DFT results

DFT-PBEsol gives the (11-20) facet of Ba2MgAu6Si (#166) (film thickness 10.1 Å) a specific surface energy of 0.7 J/m².

DFT-r2SCAN predicts that a neutral vacancy on the iridium sublattice (site 1 of 3) in Ir5AuZn6 (#71) (supercell size: 24 atoms, reference: pure elements) has an energy of formation of 0.2 eV.

HISS predicts that a two-dimensional (2D) nanosheet of Pd2S3 (#59) (1-layer slab) has a computed bandgap of 2.0 eV.

DFT-PBEsol predicts that the (0 0 1) facet of CoNiInSb (#4) (film thickness 15.3 Å) has a computed bandgap of 0.0 eV.

r2SCAN+rVV10 gives the (1 0 0) facet of nickel disulfide (#58) (film thickness 18.1 Å) a workfunction of 5.2 eV.

DFT-PBEsol predicts that substitutional cobalt on the copper site in copper molybdate-III (1-in-4 replacement) (remark: not the ground state; doubtful: the moment doesn't fit the electron count, so bands are partly filled on this k-mesh) has an electronic DOS in a window of about ±0.4 eV centered on the Fermi energy of 0.419 states/eV per atom, a near-E_F spin polarization of -52.90 %, a M_tot per cell of 5.775 Bohr magnetons and a largest single-site spin moment (m_max) of 2.564 Bohr magnetons.

DFT-r2SCAN gives the (1 0 0) facet of Ni3Sn2Sb (#63) (film thickness 17.7 Å) an average nearest-neighbor distance ⟨d_NN⟩ of 2.543 Å, a film thickness (nucleus to nucleus) of 15.76 Å and a minimum distance between any two atoms of 2.494 Å.

GAM gives the (0 0 1) facet of RbTiSe2 (#15) (film thickness 8.3 Å) a largest single-site spin moment (m_max) of 0.942 Bohr magnetons.

DFT-PBEsol predicts that the (0001) facet of 9R lithium (film thickness 22.3 Å) has a computed bandgap of 0.0 eV. In experiments on bulk Li (R-3m), the band gap is 0 eV (a metal, no gap).

DFT-HSE06 predicts that GdPtSi (I41md) has a net spin moment of 2.4 μB per atom.

DFT-r2SCAN predicts that a neutral vacancy on the tin sublattice in HfRhSn (#190) (supercell size: 36 atoms, reference: pure elements) has an energy of formation of 2.8 eV.

WC predicts that substitutional nitrogen on the oxygen site (4-fold site) in lanthanum orthoantimonate (#15) (1-in-16 replacement) has a computed largest E_g near the Fermi energy of 1.481 eV and a computed E_gap (HOMO-LUMO) of 0.705 eV.